Simulation summary

At the LDA level, stibnite Sb2S3 (Pnma) shows a lowest optical phonon at the zone centre (negative if imaginary) of 27.74 cm⁻¹. At the HSE06 level, rhombohedral ZnInAsSe (R3m) (+0.5% biaxial strain in the (0001) plane) shows a volume of 26.2 Å³/atom. At the BLYP level, cubic niobium (Im-3m) (-1.5% uniaxial strain along [001]) shows a density of states within about 0.2 eV of the Fermi level of 1.682 states/eV per atom, a mean Fermi velocity of 5.130 10⁵ m/s, a Drude plasma energy (mean over directions) of 8.885 eV, a Drude plasma energy (in the basal plane) of 8.838 eV, a Drude plasma energy (along c) of 8.979 eV and a resistivity times mean free path, ρλ (mean over directions) of 3.992 10⁻¹⁶ Ω m². In experiments on unstrained Nb (Im-3m), the plasma energy is 7.91 eV (from infrared Drude fit, optical), the plasma energy is 7.21 eV (from infrared Drude fit, optical) and the product of resistivity and mean free path is 3.7 10⁻¹⁶ Ω m² (the empirical constant of Goodman and Kuhn). At the HSE06 level, ScAgTe2 (P-3m1) shows a theoretical band gap of 0.91 eV. At the SevenNet-0 (machine-learned potential) level, tetragonal RuPtCoNi5 (P4/mmm) shows a lowest optical phonon at the zone centre (negative if imaginary) of 91.14 cm⁻¹. At the GFN1-xTB (tight binding) level, trigonal SnGe2 (P-3m1) (+1% biaxial strain in the (0001) plane, other dimensions held) shows an energy relative to the unstrained cell of 2.388 meV/atom and a mean in-plane stress, positive in tension of 1.357 GPa. At the HSE06 level, tetragonal Mg8Cu2AlZn (P422) (+0.5% uniaxial strain along [001]) shows a density of states within about 0.4 eV of the Fermi level of 0.315 states/eV per atom. At the SOGGA level, triclinic TlInH2S2 (P-1) (remark: doubtful: it includes the strain energy of another functional's geometry) shows an energy of mixing from InHS and TlHS in the P-1 structure of -18.66 meV/atom. At the PBEsol level, La2AgAuO6 (Pm) shows a bulk modulus of 112 GPa. According to PET-OMat-S (machine-learned potential), cubic Y3InN (Pm-3m) has a lowest optical phonon at the zone centre (negative if imaginary) of 110.1 cm⁻¹. At the PBEsol level, orthorhombic RbIn2 (Imma) shows a bulk modulus of 23 GPa. At the HSE06 level, hexagonal Ca4Nb2Se9 (P63/m) shows a theoretical band gap of 1.93 eV.